First-principles data

When Bi3LuO6 (#148) is calculated with r²SCAN, the incompressibility is 60 GPa.
When Ga9Ni2Y3 (#71) is calculated with r²SCAN, the mean formation energy of a set of vacancies is 0.77 eV.
We ran a fit to the RPA's screening (on r2SCAN's bands) on HfSi2O6 (C2/c) and found that its reciprocal screening length is 1.39 Å⁻¹.
When a neutral O-site vacancy (V(O)) in ferrous perrhenate (FeRe2O8) (#12) (at the O-rich extreme) is calculated with r²SCAN, the E_form is 3.78 eV.
When K2Si4O9 (P-1) is calculated with r²SCAN, the calculated direct gap Eg^dir is 5.28 eV.
We ran r2SCAN+rVV10 on BaScO3 (Pm-3m) and found that its crystal density is 5.30 g/cm3, its energy relative to competing phases is 98 meV/atom, its cohesive energy of the solid is 6.12 eV atom⁻¹ and its DOS at EF is 0.68 per eV per atom.
We ran r2SCAN+U on HfNiF6 (#148) and found that its incompressibility is 15 GPa.
We ran r²SCAN on CdMg2Te3 (33-1) (#9) and found that its surface energy is 0.35 J m⁻².
We ran r2SCAN+U+rVV10 on II-Nb2Ni4O9 and found that its incompressibility is 185 GPa.
We ran r²SCAN on InAu4Cu3 (#139) and found that its average volume per atom is 15.7 Å^3/atom.
When Ru2FeSi (Fm-3m) is calculated with r²SCAN, the modulus of rigidity (G) is 137 GPa and the Young's modulus E is 352 GPa.
When MoIn7Ga8Sb16 (I-42m) is calculated with HSE06, the calculated band gap is 0.36 eV.
When InGeSe (#166) is calculated with r2SCAN+rVV10, the crystal density is 5.41 g/cm3, the energy relative to competing phases is 6 meV/atom and the cohesive energy of the solid is 3.57 eV atom⁻¹.
We ran r2SCAN+U on Cr8CaBa7F40 (#1) (remark: the magnetic order is undecided) and found that its net magnetic moment μ is 0.00 μB per atom.
We ran HSE06 on lutetium orthotantalate (LuTaO4) (#13) and found that its net magnetic moment μ is 0.00 μB per atom.
When a B interstitial (B(i)) in InZr4N2 (#63) is calculated with r²SCAN, the binding energy of a single interstitial B atom is -1.78 eV, the change in cell volume induced by one extra boron atom is 9.0 Å³ and the Δμ_tot of the cell upon incorporation of a single B atom is 0.00 μB.
When Ga5Mn2Sc (114) (#139) is calculated with r²SCAN (remark: on (114), O next to Sc, H to Ga and Sc), the energy barrier for H2O dissociation from the molecularly adsorbed state (r²SCAN) is 0.73 eV and the r2SCAN transition-state energy for H2O dissociation is -0.121 eV.
We ran r²SCAN on VSc2Te4 (#12) and found that its net magnetic moment μ is 0.00 μB per atom.
We ran r²SCAN on ErCoC2 (Amm2) and found that its modulus of rigidity (G) is 107 GPa and its Young's modulus E is 270 GPa.
When VRu4Ga3 (I4/mmm) is calculated with r²SCAN, the net magnetic moment μ is 0.00 μB per atom.
When Nb3GaO9 (#26) is calculated with r2SCANh, the net magnetic moment μ is 0.00 μB per atom.
We ran r2SCAN+rVV10 on Mn3Si2Se6 (P-31c) and found that its average volume per atom is 22.0 Å^3/atom.
When Rh2NiYB (112) (#123) (spin-restricted) is calculated with r²SCAN, the electron work function is 3.94 eV.
We ran r²SCAN on FePdSb6 (C2/m) and found that its crystal density is 7.51 g/cm3, its energy relative to competing phases is -9 meV/atom, its cohesive energy of the solid is 3.14 eV atom⁻¹ and its DOS at EF is 0.00 per eV per atom.
When a neutral O-site vacancy (V(O)) in AlAgSi3O8 (#2) (at the O-rich extreme) is calculated with r²SCAN, the E_form is 5.57 eV.
When scheelite-type strontium molybdate(VI) (#88) is calculated with r2SCAN+U, the average volume per atom is 14.6 Å^3/atom. As measured, it has a volume of 14.55 Å³/atom (diffraction).
When Ni5Ge3 (131) (#15) (spin-restricted) is calculated with r²SCAN, the surface energy is 1.47 J m⁻².
When LuPSe (#62) is calculated with r²SCAN, the crystal density is 7.87 g/cm3, the cohesive energy of the solid is 4.93 eV atom⁻¹ and the DOS at EF is 0.008 per eV per atom.
We ran r²SCAN on Sn24BePb7Te32 (#160) and found that its crystal density is 6.50 g/cm3, its energy relative to competing phases is 16 meV/atom and its cohesive energy of the solid is 3.03 eV atom⁻¹.
When AlAuV6 (210) (#200) is calculated with r²SCAN, the surface energy is 2.29 J m⁻².
When the (012) face of potassium trithiotellurite (K2TeS3) (#14) is calculated with r²SCAN, the surface energy is 0.18 J m⁻².
When Sr16V7SiO32 (P-1) is calculated with r2SCAN+U, the net magnetic moment μ is 0.00 μB per atom.